| crystal | symmetry | case | functional | result | measured |
|---|---|---|---|---|---|
| BaB4O7 | R32 | - | MPB, on r2SCAN with the gap of HSE06 | shortest wavelength at which a waveguide's dispersion is anomalous 604 nm | - |
| monoclinic Pt2MoO4 | #15 | - | phonons alone in r2SCAN, at 300 K | mean free path of electrons at 300 K in r2SCAN 28.8 nm | - |
| Li2WO4 | C2 | - | r2SCANh | electronic permittivity 3.62; lowest optical vibration at Γ 57 cm⁻¹; highest vibration at Γ, with the longitudinal shift 949 cm⁻¹ | - |
| GeSb3O6 | P21 | - | r2SCAN+rVV10 | density 5.54 g/cm³; cohesive energy 4.39 eV/atom | - |
| trigonal BaSb2O6 | #162 | temperature: 300 | r²SCAN | lattice thermal conductivity in its best direction at 300 K by the Boltzmann equation in r2SCAN 10.60 W/(m K); mean lattice thermal conductivity with one isotope of each element at 300 K by the Boltzmann equation in r2SCAN 8.44 W/(m K); share of the heat-carrying phonons' scattering that is by four-phonon collisions at 300 K by the Boltzmann equation in r2SCAN 7.0 %; free path beyond which half of the heat is carried at 300 K by the Boltzmann equation in r2SCAN 25.3 nm; lattice thermal conductivity along a at 300 K by the Boltzmann equation in r2SCAN 10.60 W/(m K); lattice thermal conductivity along b at 300 K by the Boltzmann equation in r2SCAN 10.60 W/(m K) | - |
| tetragonal CuFeSe2 | #122 | - | r²SCAN | largest atomic moment 3.43 μB; magnetisation 0.00 T; lead of parallel spins over the best other order -344 meV per magnetic atom | - |
| Sc3BeB3S | P3m1 | (0001) surface | r²SCAN | surface energy 1.60 J/m² | - |
| hexagonal Ca6Ta7N14 | #176 | - | r²SCAN | largest atomic moment 0.24 μB; magnetisation 0.00 T; size of the spin polarisation at Fermi level 0.00 %; lead of parallel spins over the best other order -16 meV per magnetic atom | - |
| rhombohedral Zn2Sc3SbS8 | #166 | start: r²SCAN, carriers: holes | G₀W₀@r2SCAN, with spin-orbit coupling where it matters, averaged at 300 K, over all directions | mean hole mass by G0W0 0.70 mₑ | - |
| orthorhombic Ta5Mo4B2(151) surface | #65 | - | r²SCAN | work function 4.08 eV | - |
| inverse perovskite Sr3GeO | #62 | - | r2SCAN+rVV10 | calculated band gap 0.54 eV | - |
| cubic GaAl3Sb4 | #215 | - | r2SCAN+rVV10 | energy of formation -0.23 eV per atom | - |
| Cr3N2 | I4/mmm | - | r²SCAN | shear modulus 146 GPa; Young's modulus 347 GPa | - |
| orthorhombic PbGeO3 | #36 | temperature: 300 | r²SCAN | lattice thermal conductivity in its best direction at 300 K by the Boltzmann equation in r2SCAN 1.65 W/(m K); mean lattice thermal conductivity with one isotope of each element at 300 K by the Boltzmann equation in r2SCAN 1.40 W/(m K); share of the heat-carrying phonons' scattering that is by four-phonon collisions at 300 K by the Boltzmann equation in r2SCAN 15.8 %; free path beyond which half of the heat is carried at 300 K by the Boltzmann equation in r2SCAN 11.3 nm; lattice thermal conductivity along a at 300 K by the Boltzmann equation in r2SCAN 1.23 W/(m K); lattice thermal conductivity along b at 300 K by the Boltzmann equation in r2SCAN 1.31 W/(m K) | - |
| trigonal Ba2Sr2Nb2O9 | #150 | temperature: 600 | Boltzmann equation in PET-MAD, on a structure that the potential relaxed and DFT didn't | mean width of the phonons, as a share of their frequency, at 600 K by the Boltzmann equation in a learned potential 8.87 % | - |
| cubic IrGe2 | #225 | - | r2SCAN+rVV10 | net moment 0.00 μB per atom | - |
| half-Heusler TiNiGe | #216 | - | r²SCAN | energy of formation -0.75 eV per atom | - |
| orthorhombic ReRuB4 | #51 | - | Meep, on r2SCAN | contrast of the mask's dense lines 95.1 %; mask's difference in best focus between two pitches 5.3 nm | - |
| AlP | P63mc | - | r2SCAN+rVV10 | net moment 0.00 μB per atom | - |
| TiWNi6 | P-6m2 | - | r²SCAN | spin polarisation of the current, negative for the minority spin 0.00 %; lowest plasma frequency of any direction 3.15 eV; highest plasma frequency of any direction 3.17 eV; resistivity times mean free path 17.9 10⁻¹⁶ Ω m²; resistivity times mean free path, along the best axis 16.7 10⁻¹⁶ Ω m²; resistivity times mean free path, along the worst axis 18.6 10⁻¹⁶ Ω m² | - |
| rhombohedral LiFeO2 | #166 | temperature: 300 | Boltzmann equation in PET-OMat, on a structure that the potential relaxed and DFT didn't | share of the lattice thermal conductivity that is tunnelling between modes at 300 K by the Boltzmann equation in a learned potential 6.05 %; share of the heat-carrying phonons' scattering that is by four-phonon collisions at 300 K by the Boltzmann equation in a learned potential 16.1 %; free path beyond which half of the heat is carried at 300 K by the Boltzmann equation in a learned potential 10.3 nm; lattice thermal conductivity along a at 300 K by the Boltzmann equation in a learned potential 8.09 W/(m K); lattice thermal conductivity along b at 300 K by the Boltzmann equation in a learned potential 8.09 W/(m K); lattice thermal conductivity along c at 300 K by the Boltzmann equation in a learned potential 3.60 W/(m K) | - |
| tetragonal TiTa2W3RuOs2Sn | #129 | - | r2SCANh | density 16.38 g/cm³; energy above competing phases 34 meV/atom | - |
| triclinic Zr4O7(O2) | #1 | - | r²SCAN | net moment 0.00 μB per atom | - |
| monoclinic Zn2I5Cl | #5 | - | HSEsol | energy of formation -0.64 eV per atom | - |
| rhombohedral NaAg3Sc4S8 | #160 | - | r²SCAN | density 3.93 g/cm³; energy above competing phases 4 meV/atom; cohesive energy 4.66 eV/atom | - |
| CdZnSb4 | P212121 | - | r²SCAN | net moment 0.00 μB per atom | - |
| orthorhombic Tl2HgS4 | #19 | - | r2SCAN+rVV10 | net moment 0.00 μB per atom | - |
| tetragonal Ti2V2W2Zn | #139 | - | r²SCAN | energy of formation -0.08 eV per atom | - |
| orthorhombic Rb2Pd3Te4 | #69 | - | HSE | net moment 0.00 μB per atom | - |
| rhombohedral YV(BO3)2 | #148 | - | HSE | calculated least direct gap 3.52 eV; calculated band gap with spin-orbit coupling 3.35 eV | - |
| trigonal AlSiP | #156 | temperature: 300, grain: 20 | r2SCAN+rVV10 | lattice thermal conductivity along c at 300 K by the Boltzmann equation in r2SCAN 81.40 W/(m K) | - |
| post-perovskite CaSnO3 | - | - | r²SCAN | volume 12.2 Å³ per atom | CaSnO3 (Pm-3m): volume 10.97 Å³/atom (diffraction) |